DFT results

crystal; space group; case; method; remark; result; measured
Bi₂B₉S₉; No. 164; -; r²SCAN+rVV10; -; cell volume per atom 17.2 Å³/atom; -
BeMgTe₂; No. 122; -; r²SCAN+rVV10; -; theoretical smallest direct gap 2.47 eV; -
Fe9Si; R-3m; double counting: fixed, bands: pbesol, kelvin: 600; PBEsol+DMFT at 600 K with a fixed double counting; -; "spectral weight on magnetic ions normalised to the total at the poorer edge of the DMFT energy gap, assigned 0 if there is no gap or a broad band sets it 0.00 %; mean long-time local moment on iron in dynamical mean-field theory 1.68 μB"; -
SnCu₃O₅; No. 19; -; r²SCAN+U; -; "rigidity modulus 45 GPa; modulus of elasticity 122 GPa"; -
(301)-oriented GaLiSiSe₄ surface; No. 82; -; DFT-r2SCAN; -; specific surface energy 0.45 J/m^2; -
Be₃SiO₄; No. 21; -; DFT-r2SCAN; -; cell volume per atom 8.5 Å³/atom; -
NbSiTe; P4/nmm; -; DFT-r2SCAN; -; theoretical band gap 0.00 eV; -
Pt₂Pd₂Mn; No. 12; -; DFT-r2SCAN; -; "rigidity modulus 68 GPa; modulus of elasticity 182 GPa"; -
SnPbRb₂; No. 15; start: r²SCAN; derived from DFT (r²SCAN); -; band gap of the r2SCAN starting point for G0W0 1.00 eV; -
Al₂₁C₂N; No. 150; spin-restricted; DFT-r2SCAN; -; cell volume per atom 15.0 Å³/atom; -
Zn₅Ta₃Ba; No. 183; -; DFT-r2SCAN; the magnetic order is undecided; "maximum local magnetic moment 0.14 μB; saturation magnetisation μ_0M_s 0.01 T; spin polarization ratio at the Fermi energy (absolute value) 2 %; FM stabilisation energy against the most favourable competing order 2 meV per magnetic atom"; -
FeSnSe3; C222; -; HSE06+D3; -; formation energy -0.53 eV per atom; -
(100)-oriented NiCu₂Cl₆ surface; No. 12; -; r²SCAN+U; -; specific surface energy 0.07 J/m^2; -
gamma′-AlNi₃; -; -; DFT-r2SCAN; -; "calculated density 7.69 g/cm^3; E_hull (compound itself excluded from the hull) -34 meV atom⁻¹; cohesive energy (E_coh) 4.81 eV per atom; D(EF) 0.51 per eV per atom"; density = 7.25 g/cm³, cohesive energy = 4.62 eV per atom (L1_2)
SrFe₂O₅; No. 38; -; r²SCAN+U; -; "maximum local magnetic moment 3.66 μB; saturation magnetisation μ_0M_s 0.00 T; FM stabilisation energy against the most favourable competing order -270 meV per magnetic atom"; -
Li₂O; No. 62; -; DFT-r2SCAN; -; cell volume per atom 7.6 Å³/atom; Li2O (Fm-3m): volume = 8.18 Å³/atom (diffraction)